| Crystal | Symmetry | System | Functional | Remark | Result | expt. |
|---|---|---|---|---|---|---|
| CsGeO6Cl | P312 | +0.8% uniaxial strain along [11-20] | mBEEF | doubtful | directionally averaged hole effective mass (harmonic mean) 6.426 mₑ | - |
| 8H-SiC | - | - | WC | - | directionally averaged hole effective mass (harmonic mean) 0.623 mₑ | SiC (6H, P63mc): hole mass 1 m_e (single overall value) |
| C4H5N2O3P | P21/c | at 3 GPa | r2SCAN+D3(BJ) | doubtful | directionally averaged hole effective mass (harmonic mean) 2.397 mₑ | - |
| C10H10O4S2 | P-1 | at 6 GPa | rVV10 | - | directionally averaged hole effective mass (harmonic mean) 1.085 mₑ | - |
| CuCdAlSe3 | Cm | - | revTPSS | doubtful | directionally averaged hole effective mass (harmonic mean) 0.241 mₑ | - |
| HP2-SiS2 | - | - | TASK | doubtful | directionally averaged hole effective mass (harmonic mean) 1.876 mₑ | - |
| BaYSe2Cl | P4/mmm | - | LDA | - | directionally averaged hole effective mass (harmonic mean) 0.451 mₑ; shear modulus (VRH average) 25.58 GPa; Young's modulus (Voigt–Reuss–Hill average) 66.28 GPa; elastic modulus C11 120.0 GPa; elastic modulus C12 25.13 GPa | - |
| PbHfS3 | R3c | -1.6% biaxial strain in the (0001) plane | GLLB-SC | - | directionally averaged hole effective mass (harmonic mean) 0.724 mₑ | - |
| C3H10Cl2N2O4 | P-1 | - | TASK | - | directionally averaged hole effective mass (harmonic mean) 4.076 mₑ | - |
| Cs2Na2Mg4Sb3As | I4mm | - | r²SCAN | - | directionally averaged hole effective mass (harmonic mean) 0.549 mₑ; shear modulus (VRH average) 8.65 GPa; Young's modulus (Voigt–Reuss–Hill average) 22.44 GPa; elastic modulus C11 44.56 GPa; elastic modulus C12 12.38 GPa | - |
| CFN | I4mm | - | rVV10 | doubtful | directionally averaged hole effective mass (harmonic mean) 3.694 mₑ | - |
| SrAg2S2 | I41/amd | +1.5% uniaxial strain along [100], other dimensions held | GGA-PBEsol | - | directionally averaged hole effective mass (harmonic mean) 0.423 mₑ; strain energy 0.959 meV per atom; uniaxial stress (+ tensile, − compressive) 0.971 GPa | - |
| SnPt2S3Se3 | P3m1 | - | r2SCAN+D3(BJ)-ATM | - | directionally averaged hole effective mass (harmonic mean) 1.393 mₑ | - |
| LiC2Se2 | C2/m | - | r²SCAN | - | directionally averaged hole effective mass (harmonic mean) 0.552 mₑ | - |
| wolframite-type ScTaO4 | - | +2.4% uniaxial strain along [010] | TM | doubtful | directionally averaged hole effective mass (harmonic mean) 1.767 mₑ | - |
| Zn2CdHg4STe6 | Cm | - | r²SCAN | doubtful: the gap is so narrow that the bands may be inverted | directionally averaged hole effective mass (harmonic mean) 0.072 mₑ | - |
| tetragonal SrHfO3 | I4/mcm | -1.5% uniaxial strain along [110] | GGA-PBEsol | doubtful | directionally averaged hole effective mass (harmonic mean) 0.771 mₑ | - |
| BeMg3S2Te2 | R3m | - | GGA-PBEsol | - | directionally averaged hole effective mass (harmonic mean) 0.438 mₑ; shear modulus (VRH average) 17.29 GPa; Young's modulus (Voigt–Reuss–Hill average) 46.51 GPa; elastic modulus C11 79.86 GPa; elastic modulus C12 35.30 GPa | - |
| InAlB2As4 | I-42m | - | GGA-PBEsol | doubtful: the gap is so narrow that the bands may be inverted | directionally averaged hole effective mass (harmonic mean) 0.150 mₑ | - |
| GeSbF5 | P1 | - | rev-vdW-DF2 | doubtful | directionally averaged hole effective mass (harmonic mean) 4.989 mₑ | - |
| Sr2SiGeH12 | R-3m | +2.4% biaxial strain in the (0001) plane | SOGGA | doubtful | directionally averaged hole effective mass (harmonic mean) 0.544 mₑ | - |
| KAuCl4 | P21/c | +0.8% uniaxial strain along [010] | r²SCAN | doubtful | directionally averaged hole effective mass (harmonic mean) 3.042 mₑ | - |
| Ba2MnS3 | Pnma | on the lattice of Ba2ZnS3 | HSE | - | directionally averaged hole effective mass (harmonic mean) 0.693 mₑ; maximum local spin moment 4.211 Bohr magnetons | unstrained Ba2MnS3 (orthorhombic Pnma): ordered moment 3.38 μB (single crystal, for Mn, 4 K, single-crystal neutron diffraction) |
| CsNaTlPO4 | I-4 | - | HLE17 | doubtful | directionally averaged hole effective mass (harmonic mean) 8.180 mₑ | - |
| In2Al4As5Sb | P3m1 | - | r²SCAN | - | directionally averaged hole effective mass (harmonic mean) 0.265 mₑ | - |
| Al2B4As3PSb2 | Cm | +3% uniaxial strain along [010], other dimensions held | r²SCAN | - | directionally averaged hole effective mass (harmonic mean) 0.250 mₑ; strain energy 9.576 meV per atom; uniaxial stress (+ tensile, − compressive) 5.525 GPa | - |
| W4Se5Te3 | Cm | +3.6% uniaxial strain along [010], other dimensions held | r2SCAN+D3(BJ) | - | directionally averaged hole effective mass (harmonic mean) 0.893 mₑ; strain energy 14.21 meV per atom; uniaxial stress (+ tensile, − compressive) 5.441 GPa | - |
| Na2ThSb2 | P-3m1 | +2.25% shear strain between [1-100] and [11-20] | r²SCAN | doubtful | directionally averaged hole effective mass (harmonic mean) 0.425 mₑ | - |
| HgAl2O4 | P-42m | - | r²SCAN | doubtful | directionally averaged hole effective mass (harmonic mean) 4.075 mₑ | - |
| Cs2PdIClBr2 | Pm | - | r²SCAN | doubtful | directionally averaged hole effective mass (harmonic mean) 2.647 mₑ | - |
| B5PAs3Sb | R3m | -1% biaxial strain in the (0001) plane | r2SCAN+D3(BJ) | - | directionally averaged hole effective mass (harmonic mean) 0.284 mₑ | - |
| MgSn2I6 | C2/m | on the lattice of MgGe2I6 | r2SCAN+rVV10 | - | directionally averaged hole effective mass (harmonic mean) 1.046 mₑ | - |